Simulation summary

At the HSE06+D3(BJ) level, InBiS (space group C2/m) shows a calculated band gap Eg of 0.8 eV.
According to PBEsol, the Mn-Co-Tl compound Mn2Co3Tl (space group Cmmm) has a bulk modulus B of 183 GPa.
At the PET-OMat-S+D3(BJ) (machine-learned potential) level, lanthanum silver cadmium antimonide (LaAgCdSb2) (space group P3m1) shows a lowest zone-center optical phonon frequency (negative if imaginary) of 43.76 cm-1.
According to r2SCAN, InSnSb2 (space group R-3m) has an average band velocity magnitude at EF of 9.752 10⁵ m/s.
According to LC-ωPBE, CaSnTi2O6 (space group Amm2) has a calculated min. direct gap of 7.960 eV.
According to MACE-MPA-0 (machine-learned potential), the Ag-Al compound AgAl (space group P4/mmm) has a volume per atom of 17 Å³/atom. Experiment gives AgAl (R-3m) a volume of 17.18 Å³/atom (diffraction).
At the r2SCAN+rVV10 level, AgGaTe2 (space group P3m1) (on the lattice of InGaTe2) shows a density of states within about 0.2 eV of the Fermi energy of 0.715 states/eV per atom.
According to vdW-DF, the La-Ir-Ag compound La2IrAg (space group R3m) has a volume per atom of 31 Å³/atom.
At the PBEsol level, cesium thallium copper chloride (CsTlCu2Cl4) (space group I222) (remark: doubtful) shows a conduction-band effective mass of 1.16 m_e.
At the r2SCAN level, Ni3Sn4 (space group C2/m) shows a unit cell dimension a of 12.18 Å, a cell length b of 4.058 Å, a lattice parameter c of 5.202 Å, a mass per unit volume of 8.707 g/cc, a mean NN distance of 2.584 Å and a lattice angle β of the conventional cell of 105.1 deg. Experiment gives it a = 12.214, b = 4.06, c = 5.219 Å (diffraction, on the paper's own axes) and a density of 8.65 g/cm³ (298 K).
According to HSE06, HgAu2SiS2Se2 (space group C2) has a lowest zone-center optical phonon frequency (negative if imaginary) of 29.81 cm-1.
At the PBEsol level, the Ni-Pt-Sn compound NiPtSn2 (space group P-3m1) shows a formation enthalpy of -0.5 eV atom⁻¹.
According to PBEsol, ScInGe2O7 (space group C2) (remark: without LO-TO splitting) has a highest-frequency Γ mode without LO–TO splitting of 959 cm-1.
According to rVV10, TaWV2S8 (space group P3m1) has a bulk modulus B of 54 GPa.
At the PET-OMAD-S+D3(BJ) (machine-learned potential) level, HfSe2Cl2 (space group P-1) shows a volume per atom of 23 Å³/atom.
According to r2SCAN, yttrium chromium fluoride (YCrF6) (space group R-3) (fixed BiCrF6 cell) (remark: without LO-TO splitting) has a highest-frequency Γ mode without LO–TO splitting of 611 cm-1.
At the PET-OMAD-S+D3(BJ) (machine-learned potential) level, Al2In5P4As3 (space group R3m) ((0001) in-plane biaxial strain of +0.8%) shows a volume per atom of 25 Å³/atom.
According to PBEsol, magnesium ruthenium germanide (MgRu2Ge2) (space group I4/mmm) has a resistivity–mean free path product in the basal plane of 26.69 10⁻¹⁶ Ω m², a ρλ along the c-axis of 69.67 10⁻¹⁶ Ω m², a Poisson's ratio (Voigt–Reuss–Hill average) of 0.387, an aggregate compressional wave velocity VP of 5.032 km/s, a polycrystalline transverse sound velocity of 2.163 km/s and a ΘD (elastic) of 284.2 K.
According to SOGGA, indium telluride (In2Te) (space group R-3m) has a volume per atom of 29 Å³/atom.
At the MS2 level, lithium tantalum osmium germanide (LiTaOsGe) (space group F-43m) shows a volume per atom of 14 Å³/atom.
According to PET-OMAD-S (machine-learned potential), cubic perovskite BaNbO3 (space group Pm-3m) (at 5 GPa) has a bulk modulus B of 199 GPa.
According to PBEsol, anti-rutile dititanium nitride (ε = +1.5% along [110], all other strain components zero) has a density of states within about 0.2 eV of the Fermi energy of 0.490 states/eV per atom, a ΔE vs. the undeformed cell of 3.546 meV/atom and a tension-positive uniaxial stress of 6.109 GPa.
According to HSE06, titanite-type CaGe2O5 (space group C2/c) (-2% uniaxial deformation along [010]) has a calculated min. direct gap of 4.769 eV.
According to PBEsol, the Y-Ta-Ru compound YTa2Ru3 (space group P4/mmm) has a density of states within about 0.2 eV of the Fermi energy of 0.737 states/eV per atom, a Voigt–Reuss–Hill shear modulus of 76.65 GPa, a VRH-averaged elastic modulus E of 201.2 GPa, an elastic stiffness c11 of 347.3 GPa, an elastic stiffness c12 of 111.1 GPa and an elastic stiffness c13 of 116.2 GPa.